DFT results

Sr₂TiPtO₆ [No. 87]
functional: r²SCAN
cell length a: 5.539 Å
unit-cell edge length c: 7.934 Å
volumetric mass density: 7.014 g/cm³
mean NN distance: 2.087 Å

Co₂Ge [No. 62], +0.8% axial strain in the [010] direction
functional: PBEsol
cell length a: 4.944 Å
length of lattice vector b: 3.800 Å
unit-cell edge length c: 7.107 Å
volumetric mass density: 9.477 g/cm³
mean NN distance: 2.347 Å
minimum first-shell coordination distance d_min of Ge: 2.328 Å
experimental value: Co2Ge (orthorhombic Co2Si-type, Pnma): a = 5.02, b = 3.82, c = 7.26 Å (XRD, on the paper's own axes); unstrained Co2Ge (hexagonal, P63/mmc): density = 8.91 g/cm³ (theoretical)

Ru₅CoNi₂ [No. 139], under 4 GPa
functional: r²SCAN
cell length a: 5.209 Å
unit-cell edge length c: 7.314 Å
volumetric mass density: 11.41 g/cm³
mean NN distance: 2.595 Å
minimum first-shell coordination distance d_min of Ni: 2.595 Å
largest Ni–ligand distance in the first coordination shell: 2.604 Å

FeCo2B [Pnma], -1% biaxial strain in the (100) plane
functional: PBEsol
cell length a: 5.275 Å
length of lattice vector b: 6.420 Å
unit-cell edge length c: 4.304 Å
volumetric mass density: 8.408 g/cm³
mean NN distance: 2.040 Å
minimum first-shell coordination distance d_min of Co: 2.021 Å

Ga₃B₂SbN₃As₃ [No. 157], under 1.5 GPa
functional: r²SCAN
cell length a: 6.043 Å
unit-cell edge length c: 5.579 Å
volumetric mass density: 5.829 g/cm³
mean NN distance: 1.905 Å
minimum first-shell coordination distance d_min of N: 1.520 Å
largest N–ligand distance in the first coordination shell: 2.282 Å

Sr₃SiO [No. 74], (100) in-plane biaxial strain of -0.5%
functional: HSE06
cell length a: 7.124 Å
length of lattice vector b: 10.03 Å
unit-cell edge length c: 7.110 Å
volumetric mass density: 4.013 g/cm³
mean NN distance: 2.662 Å
minimum first-shell coordination distance d_min of Si: 3.155 Å

Mn₂Pd₃Au₃ [No. 47]
functional: PBEsol
cell length a: 3.963 Å
length of lattice vector b: 3.993 Å
unit-cell edge length c: 7.718 Å
volumetric mass density: 13.87 g/cm³
mean NN distance: 2.747 Å

IrCoAl₂ [No. 123], (001) in-plane biaxial strain of +1%
functional: r²SCAN
cell length a: 2.960 Å
unit-cell edge length c: 5.752 Å
volumetric mass density: 10.06 g/cm³
mean NN distance: 2.515 Å
minimum first-shell coordination distance d_min of Co: 2.490 Å
largest Co–ligand distance in the first coordination shell: 2.490 Å

TiS₂ [No. 166], under 2 GPa
functional: r2SCAN+D3(BJ)
cell length a: 3.374 Å
unit-cell edge length c: 18.05 Å
volumetric mass density: 3.136 g/cm³
mean NN distance: 2.403 Å
minimum first-shell coordination distance d_min of Ti: 2.403 Å
largest Ti–ligand distance in the first coordination shell: 2.403 Å
experimental value: TiS2 (CdI2 type, P-3m1) at ambient pressure: density = 3.242 g/cm³ (single crystal, measured density)

Sc₃VO₆ [No. 146]
functional: r²SCAN
cell length a: 5.272 Å
unit-cell edge length c: 14.12 Å
volumetric mass density: 4.131 g/cm³
mean NN distance: 2.040 Å

MnPt₂Al [No. 65]
functional: PBEsol
remark: not the ground state
cell length a: 5.620 Å
length of lattice vector b: 7.115 Å
unit-cell edge length c: 2.842 Å
volumetric mass density: 13.80 g/cm³
mean NN distance: 2.675 Å

Ba₂Zn₂Ge [No. 15]
functional: r²SCAN
remark: doubtful: two programs disagree under PBEsol
cell length a: 11.49 Å

LaAuO₂ [No. 58], (010) in-plane biaxial strain of +1.5%
functional: HSE06
cell length a: 5.657 Å
length of lattice vector b: 6.387 Å
unit-cell edge length c: 3.866 Å
volumetric mass density: 8.747 g/cm³
mean NN distance: 2.119 Å
minimum first-shell coordination distance d_min of Au: 2.001 Å

C₄Te₆ [No. 14], under 2 GPa
functional: rVV10
cell length a: 6.336 Å
length of lattice vector b: 7.428 Å
unit-cell edge length c: 11.12 Å
volumetric mass density: 5.395 g/cm³
mean NN distance: 1.930 Å
minimum first-shell coordination distance d_min of Te: 2.062 Å

Hf₂Zr₂NbS₁₀ [No. 156], under 0.5 GPa
functional: r2SCAN+D3(BJ)
cell length a: 3.585 Å
unit-cell edge length c: 28.94 Å
volumetric mass density: 4.912 g/cm³
mean NN distance: 2.530 Å
minimum first-shell coordination distance d_min of Nb: 2.515 Å
largest Nb–ligand distance in the first coordination shell: 2.515 Å

Al₆Te₂Se₃S [No. 156], (0001) in-plane biaxial strain of -2%
functional: HSE06+D3
cell length a: 3.741 Å
unit-cell edge length c: 25.71 Å
volumetric mass density: 3.656 g/cm³
mean NN distance: 2.473 Å
minimum first-shell coordination distance d_min of Te: 2.584 Å
largest Te–ligand distance in the first coordination shell: 2.584 Å